Simulation summary

* MnFe2Al2O7 (Cc, monoclinic): PBE+U cell volume per atom 13 Å³/atom
* Ca2Mn2N (P4/mmm, tetragonal), biaxial ε_∥ = +0.5%, (001) plane: CHGNet 0.3.0 (machine-learned potential) cell volume per atom 19 Å³/atom
* Ba2InSbSe5 (Cmc21, orthorhombic), +2.25% [001] uniaxial strain: SevenNet-0+D3(BJ) (machine-learned potential) cell volume per atom 30 Å³/atom [lab value: unstrained Ba2InSbSe5 (Cmc21): volume = 29.56 Å³/atom (153 K, diffraction)]
* Ta3VW2N6 (Pmm2, orthorhombic), biaxial ε_∥ = +1.5%, (001) plane: DFT-r2SCAN cell volume per atom 11 Å³/atom
* ordered Al0.75Ga0.25P (P-43m, cubic), +0.75% [001] uniaxial strain: PET-OMat-S (machine-learned potential) cell volume per atom 21 Å³/atom
* La3FeAl2O9 (Cmmm, orthorhombic), biaxial ε_∥ = +1.5%, (001) plane: MACE-MPA-0 (machine-learned potential) cell volume per atom 12 Å³/atom
* rock-salt ZrN (Fm-3m), +1% uniaxial strain along [110]: DFT-PBEsol cell volume per atom 12 Å³/atom [lab value: unstrained ZrN (Fm-3m): volume = 11.99 Å³/atom (diffraction)]
* ordered Cd0.5Zn0.5Se (P3m1, trigonal): PBE+D3 cell volume per atom 25 Å³/atom
* Na2AgBiSb2 (P-4m2, tetragonal): PET-MAD-S 1.6 (machine-learned potential) (remark: doubtful: it relaxed to a cell whose proportions differ from the given one's by over 8%) cell volume per atom 30 Å³/atom
* AgAsS (Pnma): MACE-MPA-0 (machine-learned potential) cell volume per atom 24 Å³/atom
* AgF (I4/mmm, tetragonal): r²SCAN+D3(BJ) cell volume per atom 15 Å³/atom [lab value: AgF (Fm-3m): volume = 14.89 Å³/atom (diffraction)]
* Ba2ZrSnO6 (Fm-3m, cubic): DFT-PBEsol cell volume per atom 14 Å³/atom